DFT results

Sb$_{2}$Se$_{2}$Te [R-3m] (under biaxial strain of +2% in the (0001) plane, other dimensions fixed) was studied in HSE06@PBE, where its calculated smallest valence-to-conduction band gap at the same k-point equals 0.526 eV.
PtZrS$_{4}$ [P2/m] (under uniaxial strain of -1% in the [010] direction) was studied in PBE+D3(BJ), where its calculated smallest valence-to-conduction band gap at the same k-point equals 0.813 eV.
Within DFT-PBE, TiSnO$_{4}$ [Cmmm] is found to have a calculated smallest valence-to-conduction band gap at the same k-point of 1.608 eV.
In experiments on unstrained SiO2 (P42/mnm), the optical gap is 8.75 eV (single crystal, 290 K, optical absorption threshold). orthorhombic tridymite (silicon dioxide) [C222$_{1}$] (under uniaxial strain of +3% in the [010] direction) was studied in HSE06@PBE, where its calculated smallest valence-to-conduction band gap at the same k-point equals 7.380 eV.
Within GW (G0W0 from PBE), rubidium hexafluoroarsenate (RbAsF$_{6}$) [R-3] (using the KAsF$_{6}$ cell parameters) is found to have a calculated smallest valence-to-conduction band gap at the same k-point of 9.810 eV.
When ZnS (P63mc) is measured, the band gap is 3.85 eV (4H). Within HSE06@PBE, 4H-ZnS [P63mc] is found to have a calculated smallest valence-to-conduction band gap at the same k-point of 3.174 eV.
SnSi$_{2}$O$_{6}$ [C2] (at 16 GPa) was studied in DFT (LDA), where its calculated smallest valence-to-conduction band gap at the same k-point equals 3.356 eV.
Within GW (G0W0 from PBE), KAlTe2 [I4/mcm] (+2% biaxial strain in the (001) plane) is found to have a calculated smallest valence-to-conduction band gap at the same k-point of 2.899 eV.
Within DFT-PBE, monoclinic Na₃ScCl₆ [P2₁/c] (-2.4% equibiaxial strain in (001), other strain components zero) is found to have a calculated smallest valence-to-conduction band gap at the same k-point of 4.077 eV.
SnGeSi$_{2}$O$_{8}$ [Cmm2] was studied in GW (G0W0 from PBE), where its calculated smallest valence-to-conduction band gap at the same k-point equals 4.675 eV.
Experimentally, GeBi4Te7 (P-3m1) has a band gap of 0.21 eV (powder, temperature dependence of resistivity in the intrinsic region). Within DFT-HSE06, GeBi$_{4}$Te$_{7}$ [P-3m1] is found to have a calculated smallest valence-to-conduction band gap at the same k-point of 0.750 eV.
HfSSe [P2/m] was studied in DFT-PBEsol, where its calculated smallest valence-to-conduction band gap at the same k-point equals 0.559 eV.
Ta$_{2}$SrBa$_{3}$O$_{9}$ [P-3m1] (under biaxial strain of +2% in the (11-20) plane, other dimensions fixed) was studied in AM05, where its calculated smallest valence-to-conduction band gap at the same k-point equals 3.412 eV.
Measurements on GaAs (F-43m) find a band gap of 1.35 eV (cubic). Within DFT-r2SCAN, zinc-blende GaAs [F-43m] is found to have a calculated smallest valence-to-conduction band gap at the same k-point of 0.946 eV.
Within revPBE, Y2S2Te [I41md] is found to have a calculated smallest valence-to-conduction band gap at the same k-point of 1.919 eV.
Within DFT-PBE, Na2CuCl3 [P-3m1] (at 12 GPa) is found to have a calculated smallest valence-to-conduction band gap at the same k-point of 2.715 eV.
Experimentally, Cs2SnBr3I3 (cubic, Fm-3m) has a band gap of 1.43 eV. Cs2SnBr3I3 [R3m] was studied in DFT-PBEsol, where its calculated smallest valence-to-conduction band gap at the same k-point equals 0.433 eV.
Within DFT-PBE, Ga$_{5}$InP$_{5}$As [P3m1] (under uniaxial strain of +2% in the [0001] direction) is found to have a calculated smallest valence-to-conduction band gap at the same k-point of 0.549 eV.
MgCdAl4O8 [F-43m] was studied in HSE06@PBE, where its calculated smallest valence-to-conduction band gap at the same k-point equals 5.291 eV.
Within PBE+D3, Bi2AuCuS4 [Pm] (remark: doubtful: the gap is so narrow that the bands may be crossed or inverted) is found to have a calculated smallest valence-to-conduction band gap at the same k-point of 0.154 eV.
Within DFT-PBEsol, Ga$_{2}$LuScO$_{6}$ [P-3m1] (at 5 GPa) is found to have a calculated smallest valence-to-conduction band gap at the same k-point of 3.159 eV.
Within DFT-PBE, SrPdF4 [I4/mcm] (on the lattice of BaPdF4) is found to have a calculated smallest valence-to-conduction band gap at the same k-point of 1.122 eV.
Within DFT-PBEsol, a 2D form of Sn$_{2}$GeMgO$_{4}$ is found to have a calculated smallest valence-to-conduction band gap at the same k-point of 2.532 eV.
Within DFT-PBE, a 2D form of tin(II) chloride (SnCl$_{2}$) (using the PbCl$_{2}$ cell parameters) is found to have a calculated smallest valence-to-conduction band gap at the same k-point of 3.199 eV.